{"formula": "enargite (Cu3AsS4)", "expt.": "volume = 18.46 Å³/atom (diffraction)", "xc": "r²SCAN", "volume [Å³ per atom]": 18.1}
{"formula": "Sc3Ti2Pt3", "sg": "P63/mcm", "xc": "a learned potential, on a structure that the potential relaxed and DFT didn't", "volume by a learned potential, on a structure that it relaxed and DFT didn't [Å³ per atom]": 17.77, "formation energy by a learned potential, on a structure that it relaxed and DFT didn't [eV per atom]": -0.975, "energy above rivals by a learned potential, on a structure that it relaxed and DFT didn't [meV per atom]": 11}
{"formula": "orthorhombic BaZn2AsN", "sg": "No. 63", "xc": "r²SCAN", "magnetic moment [μB per atom]": 0.00}
{"formula": "monoclinic LiZn2InSeS3", "sg": "No. 10", "xc": "HSE06+D3", "strongest Raman line above 50 cm⁻¹ in HSE06 [cm⁻¹]": 86, "scattering efficiency of the strongest Raman line above 50 cm⁻¹ in HSE06 [10⁻⁹ per cm and steradian]": 1098.8, "scattering efficiency of all the Raman lines above 50 cm⁻¹, longitudinal ones aside, in HSE06 [10⁻⁹ per cm and steradian]": 2968.4, "share of the strongest Raman line in the spectrum's area, in HSE06 [%]": 37, "highest vibration at Γ, without the longitudinal shift, in HSE06 [cm⁻¹]": 448}
{"formula": "cubic LuHO (lutetium oxyhydride)", "sg": "No. 216", "xc": "r²SCAN+U, at the ground state's structure", "estimated depth of Ce³⁺'s 5d level below the conduction band [eV]": 0.98}
{"formula": "trigonal BaHf6N9", "sg": "No. 162", "case": "He_i defect", "xc": "r²SCAN", "binding energy of one added He atom [eV]": -0.05, "volume that one added He atom takes up [Å³]": 0.8, "change of the cell's net moment with one He atom added [μB]": 0.00}
{"formula": "monoclinic FeAs3", "sg": "No. 14", "xc": "r²SCAN", "formation energy [eV per atom]": -0.06}
{"formula": "triclinic NbSb3O8", "sg": "No. 2", "xc": "PBEsol", "shear modulus [GPa]": 70, "Young's modulus [GPa]": 171}
{"formula": "LiCa4LaMg2S8", "sg": "C2/m", "xc": "r²SCAN", "electronic permittivity by r2SCAN": 4.91}
{"formula": "Na3Li8CuAl12O24", "sg": "R-3m", "xc": "HSE06", "calculated band gap [eV]": 4.07}
{"formula": "Ca7Cu16NiO32", "sg": "C2", "xc": "r²SCAN+U", "remark": "the magnetic order is undecided", "largest atomic moment [μB]": 1.69, "magnetisation [T]": 0.04, "lead of parallel spins over the best other order [meV per magnetic atom]": 0.0}
{"formula": "tetragonal Cs2La2Ti3O10(001) surface", "sg": "No. 139", "xc": "r²SCAN+U", "ionization energy [eV]": 2.85}
{"formula": "tetragonal TiTaCo", "sg": "No. 107", "xc": "PBEsol", "bulk modulus [GPa]": 194}
{"formula": "monoclinic Pr2CuTaO6", "sg": "No. 14", "xc": "r²SCAN", "density [g/cm³]": 7.73, "energy above competing phases [meV/atom]": 92}
{"formula": "trigonal Pd3Cu3Zn2Al4(11-20) surface", "sg": "No. 164", "xc": "r²SCAN", "work function [eV]": 4.80}
{"formula": "monoclinic Ag3Co3MnO8", "sg": "No. 10", "xc": "r²SCAN+U+rVV10", "density [g/cm³]": 7.07, "energy above competing phases [meV/atom]": 34}